CdInO₄Sc (R3m, No. 160), (11-20)-oriented surface, 3.4 Å film by PBE0+D3(BJ)-ATM → calculated E_g (direct) 4.289 eV
Al₃GaN₄ (P3m1, No. 156) by rSCAN → calculated E_g (direct) 3.718 eV; vs observed: Al0.75Ga0.25N (alloy, wurtzite, P63mc): band gap 5.25 eV (film, 300 K, deep-UV photoluminescence)
TiPtSi (F-43m) by DFT (PBE) → calculated E_g (direct) 1.749 eV
GeSb2S2Te2 (R3m) by HSE06 hybrid DFT → calculated E_g (direct) 1.193 eV
SSeZn₂ (R3m, No. 160) by HSE06 hybrid DFT → calculated E_g (direct) 2.710 eV
alpha-CsCl (Pm-3m) by HSE06@PBE → calculated E_g (direct) 6.652 eV; vs observed: band gap 8.3 eV
ZrO₂ (zirconium oxide) (Pca2₁, No. 29), (010)-oriented surface, 10.2 Å film by HSE06@PBE → calculated E_g (direct) 5.099 eV; vs observed: bulk ZrO2 (monoclinic, P21/c): smallest direct gap 5.3 eV (electron energy loss spectroscopy)
SrMgSeTe (R3m), (11-20) surface, 6.5 Å film by HSE06 hybrid DFT → calculated E_g (direct) 2.530 eV
AlGaO₃ (R-3, No. 148), (0001)-oriented surface, 13.4 Å film by HSE06@PBE → calculated E_g (direct) 5.272 eV; vs observed: AlGaO3 (alloy, R-3c): band gap 6.45 eV (film, XPS energy-loss onset)
Bi₂S₂Sb₂Se₃Te (Pm, No. 6), 2D sheet, 2 layers by DFT-LDA → calculated E_g (direct) 0.419 eV
HgSe₂Zn (P3m1, No. 156), (11-20)-oriented surface, 8.3 Å film by HSE06 hybrid DFT → calculated E_g (direct) 2.118 eV
MgO (magnesia) (Fm-3m, No. 225), (001)-oriented surface, 8.4 Å film by HSE03 → calculated E_g (direct) 4.688 eV; vs observed: bulk MgO (rock-salt, Fm-3m): band gap 7.8 eV (approximate)
zinc-blende InP (F-43m) by HSE06@PBE → calculated E_g (direct) 1.332 eV; vs observed: band gap 1.35 eV (sphalerite, at Γ)
As₃Cs₆In (P2₁/m, No. 11), (010)-oriented surface, 12.9 Å film by HSE06@PBE → calculated E_g (direct) 0.752 eV
alpha-lithia, (111)-oriented surface, 13.2 Å film by HSE06@PBE → calculated E_g (direct) 4.323 eV
MoSeTe (Cm, No. 8), 2D sheet, 1 layer by HSE06 hybrid DFT → calculated E_g (direct) 1.870 eV